When C11H24Cl6Ga2Te2 [P-1] is calculated with HSE06+D3, the cell volume per atom is 13.4 Å³/atom.
When MnPtCu2 [P4/mmm] (at 2.5 GPa) is calculated with DFT-PBEsol, the cell volume per atom is 12.7 Å³/atom.
We ran DFT-r2SCAN on monoclinic SbIn3Se6 [P2_1/m] and found that its cell volume per atom is 27.9 Å³/atom.
We ran PET-MAD-S 1.6 (machine-learned potential) on rhombohedral V3Mo3Si2 [R32] and found that its cell volume per atom is 13.6 Å³/atom.
When antiperovskite Sc3InN (under 6 GPa) is calculated with DFT-HSE06, the cell volume per atom is 16.8 Å³/atom. As measured, Sc3InN (Pm-3m) at ambient pressure has a volume of 17.60 Å³/atom (diffraction).
When CuAgSn [R-3m] is calculated with DFT-PBEsol, the cell volume per atom is 18.8 Å³/atom.
We ran DFT-PBEsol on tetragonal Pb2SeS [P4/mmm] (-1.5% (001) biaxial strain) and found that its cell volume per atom is 26.4 Å³/atom.
We ran r²SCAN+D3(BJ) on orthorhombic C6H9FO4 [P2_12_12_1] (under 4 GPa) and found that its cell volume per atom is 7.3 Å³/atom. In experiments on C6H9FO4 (P212121) at ambient pressure, the volume is 8.98 Å³/atom (150 K, diffraction).